Calculated properties

DFT (PBEsol) run on MoCr4 (I4/m) (remark: doubtful: the average over energy may be far from the value at the Fermi level itself, and can even change the other way) finished: D(E) averaged from about 0.4 eV below to about 0.4 eV above EF = 0.792 states/eV per atom
HSE06 hybrid DFT run on Ga5N3Se3 (Pmm2, no. 25) finished: D(E) averaged from about 0.4 eV below to about 0.4 eV above EF = 0.036 states/eV per atom
r2SCAN meta-GGA run on PdNF (P-1, no. 2), S-on-F substitution, on 1 of 12 sublattice sites finished: D(E) averaged from about 0.4 eV below to about 0.4 eV above EF = 0.265 states/eV per atom
HISS run on triiron silicide (Fe3Si) (P63/mmc, no. 194) finished: D(E) averaged from about 0.4 eV below to about 0.4 eV above EF = 0.290 states/eV per atom, spin polarization ratio near the Fermi energy = -21.20 %, maximum site-projected spin moment = 3.088 Bohr magnetons; vs expt.: Fe3Si (DO3 ordered, Fm-3m): ordered moment 1.35 μB (for Fe, polarized neutron diffraction)